{"formula": "Na2Sr2CS", "sg": "P-6", "case": "-1.5% uniaxial strain along [0001]", "xc": "DFT-PBEsol", "lattice parameter a [angstrom]": 7.247, "c-axis length [angstrom]": 8.464, "ρ [g/cm³]": 3.433, "⟨dNN⟩ [angstrom]": 2.781, "minimum first-shell distance around S [angstrom]": 2.817, "longest center-to-vertex distance in the S coordination polyhedron [angstrom]": 3.092}
{"formula": "MoTeO6", "sg": "Pmn2_1, orthorhombic", "case": "(010)-plane biaxial strain: +1%", "xc": "rev-vdW-DF2", "lattice parameter a [angstrom]": 3.818, "lattice parameter b [angstrom]": 13.39, "c-axis length [angstrom]": 3.847, "ρ [g/cm³]": 5.394, "⟨dNN⟩ [angstrom]": 1.847, "minimum first-shell distance around Te [angstrom]": 1.829}
{"formula": "PtPdSi2", "sg": "Pmn2_1, orthorhombic", "case": "uniaxial strain ε = -0.5% along [100]", "xc": "DFT-PBEsol", "lattice parameter a [angstrom]": 3.542, "lattice parameter b [angstrom]": 5.554, "c-axis length [angstrom]": 5.979, "ρ [g/cm³]": 10.10, "⟨dNN⟩ [angstrom]": 2.424, "minimum first-shell distance around Pt [angstrom]": 2.432}
{"formula": "TiGe2O6", "sg": "C222", "case": "at 2.5 GPa", "xc": "DFT-PBEsol", "lattice parameter a [angstrom]": 5.333, "lattice parameter b [angstrom]": 9.633, "c-axis length [angstrom]": 6.027, "ρ [g/cm³]": 3.101, "⟨dNN⟩ [angstrom]": 1.738, "minimum first-shell distance around Ti [angstrom]": 1.788}
{"formula": "RbLaTiO4", "sg": "I4mm", "xc": "DFT-PBEsol", "lattice parameter a [angstrom]": 3.680, "c-axis length [angstrom]": 16.76, "ρ [g/cm³]": 4.920, "⟨dNN⟩ [angstrom]": 2.175, "minimum first-shell distance around Ti [angstrom]": 1.732, "longest center-to-vertex distance in the Ti coordination polyhedron [angstrom]": 1.931}
{"formula": "SbSI", "sg": "P21/m", "case": "-1.5% uniaxial strain along [100]", "xc": "PBE+D3(BJ)", "lattice parameter a [angstrom]": 9.159, "lattice parameter b [angstrom]": 4.051, "c-axis length [angstrom]": 10.16, "ρ [g/cm³]": 4.947, "⟨dNN⟩ [angstrom]": 2.726, "mean strain normal to the load axis [%]": 0.379, "measured": "unstrained SbSI (Pnma): density = 5.33 g/cm³ (308 K, X-ray)"}
{"formula": "germanium(II) sulfide (GeS)", "sg": "R3m, rhombohedral", "xc": "DFT-PBEsol", "lattice parameter a [angstrom]": 3.760, "ρ [g/cm³]": 4.497, "⟨dNN⟩ [angstrom]": 2.556, "minimum first-shell distance around Ge [angstrom]": 2.556, "measured": "GeS (amorphous): density = 3.31 g/cm³ (freshly precipitated powder)"}
{"formula": "Mo3ReS8", "sg": "P-6m2, hexagonal", "case": "(0001)-plane biaxial strain: +1%", "xc": "PBE+D3(BJ)", "lattice parameter a [angstrom]": 3.177, "c-axis length [angstrom]": 23.87, "ρ [g/cm³]": 5.814, "⟨dNN⟩ [angstrom]": 2.402, "minimum first-shell distance around S [angstrom]": 2.390, "longest center-to-vertex distance in the S coordination polyhedron [angstrom]": 2.407}
{"formula": "ZrTi3Si3Ge", "sg": "Pm, monoclinic", "case": "(001)-plane biaxial strain: +1.6%", "xc": "DFT-PBEsol", "lattice parameter a [angstrom]": 5.163, "lattice parameter b [angstrom]": 3.744, "c-axis length [angstrom]": 6.546, "ρ [g/cm³]": 5.140, "⟨dNN⟩ [angstrom]": 2.544, "minimum first-shell distance around Zr [angstrom]": 2.648}
{"formula": "Hg2SSe", "sg": "P-4m2, tetragonal", "case": "(001)-plane biaxial strain: +0.5%", "xc": "DFT-PBE", "lattice parameter a [angstrom]": 4.359, "c-axis length [angstrom]": 6.097, "ρ [g/cm³]": 7.343, "⟨dNN⟩ [angstrom]": 2.639, "minimum first-shell distance around Hg [angstrom]": 2.618, "longest center-to-vertex distance in the Hg coordination polyhedron [angstrom]": 2.702}
{"formula": "Nb3CS2", "sg": "P-3m1, trigonal", "xc": "DFT-PBEsol", "lattice parameter a [angstrom]": 3.137, "c-axis length [angstrom]": 19.72, "ρ [g/cm³]": 7.013, "⟨dNN⟩ [angstrom]": 2.376, "minimum first-shell distance around C [angstrom]": 2.156, "longest center-to-vertex distance in the C coordination polyhedron [angstrom]": 2.235}
{"formula": "Pb2SbBr", "sg": "P3m1, trigonal", "case": "(0001)-plane biaxial strain: +1.5%", "xc": "DFT-r2SCAN", "lattice parameter a [angstrom]": 4.607, "c-axis length [angstrom]": 8.514, "ρ [g/cm³]": 6.538, "⟨dNN⟩ [angstrom]": 3.117, "minimum first-shell distance around Br [angstrom]": 3.158, "longest center-to-vertex distance in the Br coordination polyhedron [angstrom]": 3.446}
{"formula": "Fe3Co4Pt", "sg": "Cmmm", "case": "-1.2% uniaxial strain along [001]", "xc": "DFT-PBEsol", "lattice parameter a [angstrom]": 6.183, "lattice parameter b [angstrom]": 7.799, "c-axis length [angstrom]": 3.841, "ρ [g/cm³]": 10.73, "⟨dNN⟩ [angstrom]": 2.429, "minimum first-shell distance around Pt [angstrom]": 2.488}
{"formula": "platinic oxide (PtO2)", "case": "free-standing 2D crystal", "xc": "DFT-PBE", "lattice parameter a [angstrom]": 3.152, "⟨dNN⟩ [angstrom]": 2.051, "thickness excluding van der Waals radii [angstrom]": 1.891}
{"formula": "RbZnNiF6", "sg": "Imma, orthorhombic", "xc": "PBE+U", "lattice parameter a [angstrom]": 7.241, "lattice parameter b [angstrom]": 7.456, "c-axis length [angstrom]": 10.31}
{"formula": "In2GaAsSb2", "sg": "Pm, monoclinic", "xc": "DFT-PBE", "lattice parameter a [angstrom]": 7.784, "lattice parameter b [angstrom]": 4.483, "c-axis length [angstrom]": 11.01, "ρ [g/cm³]": 5.342, "⟨dNN⟩ [angstrom]": 2.671, "β (conventional cell) [°]": 90.03}
{"formula": "SnSiO4", "sg": "Cc, monoclinic", "case": "uniaxial strain ε = +1.2% along [010]", "xc": "DFT-r2SCAN", "lattice parameter a [angstrom]": 9.617, "lattice parameter b [angstrom]": 5.091, "c-axis length [angstrom]": 8.883, "ρ [g/cm³]": 3.535, "⟨dNN⟩ [angstrom]": 1.671, "minimum first-shell distance around Si [angstrom]": 1.607}
{"formula": "Si5C7", "sg": "Amm2, orthorhombic", "case": "external pressure of 1 GPa", "xc": "rev-vdW-DF2", "lattice parameter a [angstrom]": 6.619, "lattice parameter b [angstrom]": 2.829, "c-axis length [angstrom]": 16.36, "ρ [g/cm³]": 2.433, "⟨dNN⟩ [angstrom]": 1.667, "minimum first-shell distance around C [angstrom]": 1.437}
{"formula": "Zr2NO", "sg": "R-3m, rhombohedral", "case": "external pressure of 2.5 GPa", "xc": "DFT-PBEsol", "lattice parameter a [angstrom]": 3.206, "c-axis length [angstrom]": 15.78, "ρ [g/cm³]": 7.536, "⟨dNN⟩ [angstrom]": 2.247, "minimum first-shell distance around O [angstrom]": 2.322, "longest center-to-vertex distance in the O coordination polyhedron [angstrom]": 2.322}
{"formula": "Co2Al13Cd", "sg": "Amm2", "case": "-0.5% biaxial strain in the (001) plane", "xc": "DFT-PBE", "lattice parameter a [angstrom]": 8.505, "lattice parameter b [angstrom]": 5.255, "c-axis length [angstrom]": 11.81, "ρ [g/cm³]": 3.655, "⟨dNN⟩ [angstrom]": 2.539, "minimum first-shell distance around Co [angstrom]": 2.433}
{"formula": "CuIn2", "sg": "I4/mmm", "xc": "DFT-PBE", "lattice parameter a [angstrom]": 3.183, "c-axis length [angstrom]": 12.51, "ρ [g/cm³]": 7.677, "⟨dNN⟩ [angstrom]": 2.873}
{"formula": "WMoO6", "sg": "Pmm2, orthorhombic", "xc": "DFT-PBE", "lattice parameter a [angstrom]": 3.791, "lattice parameter b [angstrom]": 7.534, "c-axis length [angstrom]": 4.041, "ρ [g/cm³]": 5.407, "⟨dNN⟩ [angstrom]": 1.824, "longest center-to-vertex distance in the W coordination polyhedron [angstrom]": 1.912}
{"formula": "ZrSeTe", "case": "free-standing 2D crystal", "xc": "DFT-PBEsol", "lattice parameter a [angstrom]": 3.812, "⟨dNN⟩ [angstrom]": 2.737, "thickness excluding van der Waals radii [angstrom]": 3.376, "minimum first-shell distance around Te [angstrom]": 2.901, "longest center-to-vertex distance in the Te coordination polyhedron [angstrom]": 2.901}
{"formula": "H3TeCCl3", "sg": "P21/c", "case": "-1% uniaxial strain along [010]", "xc": "r2SCAN+D3(BJ)", "lattice parameter a [angstrom]": 10.32, "lattice parameter b [angstrom]": 6.258, "c-axis length [angstrom]": 10.63, "ρ [g/cm³]": 2.808, "⟨dNN⟩ [angstrom]": 1.749, "minimum first-shell distance around Cl [angstrom]": 2.380, "measured": "H3TeCCl3 (P21/c): a = 10.307 Å (crystal structure determination, on the paper's own axes)"}
{"formula": "cubic Rb3Bi", "case": "uniaxial strain ε = -0.75% along [111]", "xc": "DFT-r2SCAN", "lattice parameter a [angstrom]": 8.983, "ρ [g/cm³]": 4.264, "⟨dNN⟩ [angstrom]": 3.867, "minimum first-shell distance around Bi [angstrom]": 3.866, "longest center-to-vertex distance in the Bi coordination polyhedron [angstrom]": 3.898, "mean strain normal to the load axis [%]": 0.087, "measured": "unstrained Rb3Bi (Fm-3m): a = 8.98 Å (powder, X-ray diffraction); unstrained Rb3Bi (cubic, Fm-3m): density = 4.27 g/cm³ (X-ray density)"}
{"formula": "MoRuGe2", "sg": "P2_1, monoclinic", "xc": "DFT-r2SCAN", "lattice parameter a [angstrom]": 4.918, "lattice parameter b [angstrom]": 4.882, "c-axis length [angstrom]": 4.934, "ρ [g/cm³]": 9.595, "⟨dNN⟩ [angstrom]": 2.470, "β (conventional cell) [°]": 90.42}
{"formula": "Pb3LaTa3O12", "sg": "R3m, rhombohedral", "case": "uniaxial strain ε = +1% along [0001]", "xc": "DFT-PBEsol", "lattice parameter a [angstrom]": 5.644, "c-axis length [angstrom]": 27.29, "ρ [g/cm³]": 9.895, "⟨dNN⟩ [angstrom]": 2.064, "minimum first-shell distance around Pb [angstrom]": 2.427, "longest center-to-vertex distance in the Pb coordination polyhedron [angstrom]": 3.028}
{"formula": "InAlAsBi", "sg": "Pmm2, orthorhombic", "case": "(100)-plane biaxial strain: -1%", "xc": "DFT-PBEsol", "lattice parameter a [angstrom]": 4.374, "lattice parameter b [angstrom]": 4.369, "c-axis length [angstrom]": 6.160, "ρ [g/cm³]": 6.006, "⟨dNN⟩ [angstrom]": 2.601, "minimum first-shell distance around As [angstrom]": 2.527}
{"formula": "Ca4BiAs", "sg": "I4mm", "case": "at 1 GPa", "xc": "DFT-PBEsol", "lattice parameter a [angstrom]": 4.603, "c-axis length [angstrom]": 16.21, "ρ [g/cm³]": 4.297, "⟨dNN⟩ [angstrom]": 3.051, "minimum first-shell distance around Ca [angstrom]": 2.989, "longest center-to-vertex distance in the Ca coordination polyhedron [angstrom]": 3.833}
{"formula": "Mo2ReS5Se", "case": "sheet, -1% uniaxial strain along a shortest lattice vector", "xc": "DFT-PBEsol", "lattice parameter a [angstrom]": 3.112, "lattice parameter b [angstrom]": 16.69, "⟨dNN⟩ [angstrom]": 2.383, "thickness excluding van der Waals radii [angstrom]": 3.251, "minimum first-shell distance around Re [angstrom]": 2.348, "longest center-to-vertex distance in the Re coordination polyhedron [angstrom]": 2.520}
{"formula": "Mg2STe", "sg": "P3m1, trigonal", "case": "(0001)-plane biaxial strain: -1%", "xc": "DFT-PBEsol", "lattice parameter a [angstrom]": 4.250, "c-axis length [angstrom]": 13.94, "ρ [g/cm³]": 3.171, "⟨dNN⟩ [angstrom]": 2.549, "minimum first-shell distance around Te [angstrom]": 2.705, "longest center-to-vertex distance in the Te coordination polyhedron [angstrom]": 2.798}
{"formula": "WV3SeTe7", "sg": "Pm, monoclinic", "xc": "r2SCAN+rVV10", "lattice parameter a [angstrom]": 6.346, "lattice parameter b [angstrom]": 3.451, "c-axis length [angstrom]": 13.26, "ρ [g/cm³]": 7.485, "⟨dNN⟩ [angstrom]": 2.655, "β (conventional cell) [°]": 90.08}